{"compound": "cubic YScAuGa", "space_group": "P-43m, cubic", "method": "WC", "remark": "doubtful: it includes the strain energy of another functional's geometry", "ΔE relative to the F-43m configuration [meV per atom]": -10.97}
{"compound": "monoclinic NbW3S2Se6", "space_group": "Pm, monoclinic", "method": "PBE+D3(BJ)", "⟨d_NN⟩ (Nb site, 6-fold coordination) [Å]": 2.563}
{"compound": "rhombohedral ZrTi2Hf2N5", "space_group": "R3m, rhombohedral", "system": "same cell size and shape as ZrTi2Nb2N5", "method": "LAK", "calculated band-gap energy [eV]": 0.00}
{"compound": "tetragonal Sc2AlN3", "space_group": "I4/mmm, tetragonal", "method": "GGA-PBE", "a [Å]": 3.125, "lattice constant c [Å]": 13.07, "D_calc [g cm⁻³]": 4.135, "average nearest-neighbor distance [Å]": 2.103, "shortest Al–neighbor distance in the first coordination shell [Å]": 2.083, "distance from Al to its farthest first-shell neighbor [Å]": 2.210}
{"compound": "NiCuCd3P10", "space_group": "R3m", "method": "GGA-PBE", "highest spin magnetic moment among all atomic sites [Bohr magnetons]": 0.000}
{"compound": "trigonal BiGa3Al2N6", "space_group": "P3m1, trigonal", "method": "PET-MAD-S 1.6 (machine-learned potential)", "arithmetic mean of the Voigt and Reuss shear moduli [GPa]": 46.14, "polycrystalline Young's modulus (Hill) [GPa]": 126.7, "second-order elastic constant C11 [GPa]": 322.6, "second-order elastic constant C12 [GPa]": 114.3, "second-order elastic constant C13 [GPa]": 79.49, "second-order elastic constant C33 [GPa]": 305.9}
{"compound": "trigonal ScAlN2", "space_group": "P3m1, trigonal", "system": "+3.6% uniaxial deformation along [11-20], cell otherwise fixed", "method": "GGA-PBE", "strain energy per atom [meV per atom]": 12.16, "stress along the uniaxial loading direction (positive for tension) [GPa]": 8.532}
{"compound": "CsCl-type nickel monoaluminide", "method": "revTPSS", "volume [Å³ per atom]": 11.7, "experiment": "volume = 11.96 Å³/atom (diffraction)"}
{"compound": "orthorhombic ZrTi3O8", "space_group": "C222, orthorhombic", "system": "shear strain of +1.2% between the [100] and [010] directions", "method": "HSE", "remark": "doubtful: the cells may differ in a second way, such as a distortion that only some of them made, so their differences needn't come from the stated change", "calculated band-gap energy [eV]": 3.78}
{"compound": "cubic Ba2ZnMoO6", "space_group": "Fm-3m, cubic", "method": "GGA-PBEsol", "calculated band-gap energy [eV]": 2.23}
{"compound": "rhombohedral Ga3Al2P5", "space_group": "R3m, rhombohedral", "system": "same cell size and shape as Ga3Al2As5", "method": "PBE+D4", "average electron effective mass [mₑ]": 0.10}
{"compound": "hexagonal TiPBr", "space_group": "P-6m2, hexagonal", "system": "under biaxial strain of -0.75% in the (0001) plane", "method": "vdW-DF2", "strain energy per atom [meV per atom]": 1.188, "average in-plane stress (tensile positive) [GPa]": -1.016}
{"compound": "cubic europium monotelluride (EuTe)", "space_group": "Fm-3m, cubic", "system": "+2% uniaxial deformation along [111], cell otherwise fixed", "method": "GGA-PBEsol", "average v_F [10⁵ m/s]": 1.519, "highest spin magnetic moment among all atomic sites [Bohr magnetons]": 6.606, "strain energy per atom [meV per atom]": 1.956, "stress along the uniaxial loading direction (positive for tension) [GPa]": 1.197, "experiment": "unstrained EuTe (NaCl type, Fm-3m): ordered moment = 6.94 μB (for Eu, extrapolated to 0 K)"}
{"compound": "trigonal GaAl2NP2", "space_group": "P3m1, trigonal", "method": "GGA-PBE", "remark": "without LO-TO splitting", "top zone-centre optical mode [cm^-1]": 559}
{"compound": "ilmenite zinc tin trioxide", "system": "under biaxial strain of +1% in the (0001) plane", "method": "rigid-ion Morse (force field)", "strain energy per atom [meV per atom]": 2.413, "average in-plane stress (tensile positive) [GPa]": 3.402}
{"compound": "Sr2RhO2S2", "space_group": "Imm2", "system": "+2% biaxial strain in the (001) plane", "method": "GGA-PBE", "distance from Sr to its farthest first-shell neighbor [Å]": 3.460, "out-of-plane strain normal to (001) [%]": -1.269}
{"compound": "tetragonal HfVO4", "space_group": "P-4m2, tetragonal", "method": "MACE-MPA-0 (machine-learned potential)", "lowest ω_opt(Γ) (< 0 if imaginary) [cm^-1]": -170.9}
{"compound": "hexagonal dipalladium silicide (Pd2Si)", "space_group": "P6_3/mmc, hexagonal", "system": "pressure: 6 GPa", "method": "SCAN", "electronic density of states near the Fermi level (within about 0.2 eV) [states/eV per atom]": 0.422}
{"compound": "hexagonal WMoS2Se2", "space_group": "P-6m2, hexagonal", "system": "under biaxial strain of -3% in the (0001) plane", "method": "PBE+D3(BJ)", "strain energy per atom [meV per atom]": 29.37, "average in-plane stress (tensile positive) [GPa]": -8.776}
{"compound": "orthorhombic Si3Ge2C3", "space_group": "Cmm2, orthorhombic", "system": "under biaxial strain of -1.5% in the (001) plane", "method": "GFN1-xTB (tight binding)", "strain energy per atom [meV per atom]": 4.518, "average in-plane stress (tensile positive) [GPa]": -3.403}
{"compound": "CaSrZr2O6", "space_group": "Amm2", "method": "GGA-PBEsol", "E_form [eV/atom]": -3.32}
{"compound": "NaYF4", "space_group": "R-3m", "method": "GGA-PBE", "remark": "without LO-TO splitting", "top zone-centre optical mode [cm^-1]": 439}
{"compound": "Ga2AlBN4", "space_group": "Pmm2", "method": "rVV10", "lowest ω_opt(Γ) (< 0 if imaginary) [cm^-1]": -271.4}
{"compound": "trigonal CoPd2Si6", "space_group": "P-3m1, trigonal", "method": "MACE-MPA-0 (machine-learned potential)", "remark": "doubtful: it relaxed to a cell whose proportions differ from the given one's by over 8%", "volume [Å³ per atom]": 15.1}
{"compound": "tetragonal BeFeNi2", "space_group": "P4/mmm, tetragonal", "system": "ε_biax = +2.25% in the (001) plane, all other strains zero", "method": "GGA-PBEsol", "net magnetic moment μ [μ_B/atom]": 0.82}
{"compound": "MnCoCl2Br2", "space_group": "C2/m", "method": "r2SCAN0", "remark": "not the ground state", "highest spin magnetic moment among all atomic sites [Bohr magnetons]": 4.537}
{"compound": "orthorhombic plumbous sulfate (PbSO4)", "space_group": "Pmn2_1, orthorhombic", "method": "GGA-PBEsol", "remark": "doubtful", "directional harmonic mean hole mass ⟨1/m_h*⟩⁻¹ [mₑ]": 0.722}
{"compound": "orthorhombic Mn3Ni2AgP3", "space_group": "Amm2, orthorhombic", "system": "under biaxial strain of -1.6% in the (001) plane", "method": "GGA-PBEsol", "net magnetic moment μ [μ_B/atom]": 0.66}
{"compound": "rhombohedral ScInGa2O6", "space_group": "R3, rhombohedral", "system": "ε_biax = +1.5% in the (0001) plane, all other strains zero", "method": "GGA-PBEsol", "average nearest-neighbor distance [Å]": 1.999, "shortest Sc–neighbor distance in the first coordination shell [Å]": 2.066, "distance from Sc to its farthest first-shell neighbor [Å]": 2.207}
{"compound": "Cs2Tl2BrCl5", "space_group": "I4mm", "system": "-2.4% uniaxial strain along [100]", "method": "GGA-PBEsol", "average electron effective mass [mₑ]": 0.24}
{"compound": "orthorhombic HfTi3O8", "space_group": "Cmmm, orthorhombic", "method": "PBE+U", "directional harmonic mean hole mass ⟨1/m_h*⟩⁻¹ [mₑ]": 2.266}
{"compound": "orthorhombic Ni4Pt2Si3", "space_group": "Amm2, orthorhombic", "system": "[010] axis strained uniaxially by -0.5%", "method": "GGA-PBE", "calculated band-gap energy [eV]": 0.00}